formula; space group; case; method; remark; volume [Å³ per atom]; expt.
CuSrCl4; I4/mcm, #140; -; DFT-r2SCAN; not the ground state; 25.0; -
PtCoRuV; Pmmm, #47; -; SevenNet-l3i5 (machine-learned potential); -; 13.3; -
Ni3FeCo4; Im-3m, #229; -; DFT (LDA); -; 10.2; -
Mn3ZnTe4; R3m, #160; -; DFT-r2SCAN; not the ground state; 31.4; -
Zn2HgSSe2; P3m1, #156; -; MS-B86bl; -; 24.2; -
Sr3Sc2O6; I4/mmm; -; SevenNet-0 (machine-learned potential); -; 15.5; -
CdBeGe2P4; I-4, #82; -; PET-OMAD-S (machine-learned potential); -; 19.6; -
BiInS2; C2/m, #12; at 4 GPa; SevenNet-l3i5 (machine-learned potential); doubtful; 24.7; -
PbSrBa2Se4; P2/m, #10; -; vdW-DF3-opt1; -; 32.3; -
eta-Sn4Au; Ccce, #68; +0.8% biaxial strain in the (001) plane; DFT-PBEsol; -; 25.1; unstrained Sn4Au (Aea2): volume = 24.84 Å³/atom (diffraction)
AgYTe2; P3m1, #156; -; DFT-PBEsol; -; 30.5; -
InAl2As2Bi; Pm, #6; -; DFT-r2SCAN; -; 27.4; -
Al2P; C2/m; -; PET-MAD-S 1.6 (machine-learned potential); doubtful: it relaxed to a cell whose proportions differ from the given one's by over 8%; 16.9; -
Ag2Cu2ScMg; Imm2, #44; -; PET-OMat-S (machine-learned potential); -; 17.1; -
Co2TaB2; I4/mmm, #139; -0.75% biaxial strain in the (110) plane; DFT-r2SCAN; -; 9.4; -
Pt3Ru; Pm-3m, #221; -; PET-OMAD-S (machine-learned potential); -; 14.6; -
CuCo2Nb3; P-3m1, #164; -2% uniaxial strain along [11-20]; DFT-PBEsol; -; 13.9; -
Mg2Cd2SSe3; P3m1, #156; -; DFT-PBEsol; -; 26.2; -
AlAuHf; Amm2, #38; -; MACE-MPA-0 (machine-learned potential); -; 18.2; -
BaSrInAsO6; F-43m; -; DFT-HSE06; -; 12.7; -
Sn2Cd2AsSb3; C2, #5; -1.5% uniaxial strain along [100]; B3LYP+SOC; -; 34.8; -
PoCl; C2/m, #12; +1.5% biaxial strain in the (001) plane; HSE06+D3(BJ); -; 29.8; -
PtCa3O4; I4/mmm, #139; -; SOGGA11; -; 14.4; -
Al2GaN3; P63mc, #186; -; DFT-r2SCAN; -; 10.7; -
Ga2Se2Te; I41md, #109; -1.5% biaxial strain in the (110) plane; DFT-PBEsol; -; 27.8; unstrained Ga2Se2Te (I41md): volume = 28.26 Å³/atom (diffraction)
ZnCdRb2F6; Fm-3m, #225; -; GAM; -; 16.4; -
VGe; P213; -; DFT-r2SCAN; -; 14.2; -
ZnAu2F8; C2/m; -; BEEF-vdW; -; 15.5; ZnAu2F8 (P21/c): volume = 14.07 Å³/atom (diffraction)
CuRuHfSi2; I-4m2, #119; +2.25% biaxial strain in the (001) plane; DFT-PBEsol; -; 14.7; -
wurtzite MgTe; -; at 2 GPa; DFT-PBEsol; -; 31.8; MgTe (P63mc) at ambient pressure: volume = 33.00 Å³/atom (diffraction)
AlPt2Mg; P4/mmm, #123; -; DFT-PBEsol; -; 14.9; -
Cd2Cs2OSe2; C2/m, #12; -; DFT-PBEsol; -; 28.5; -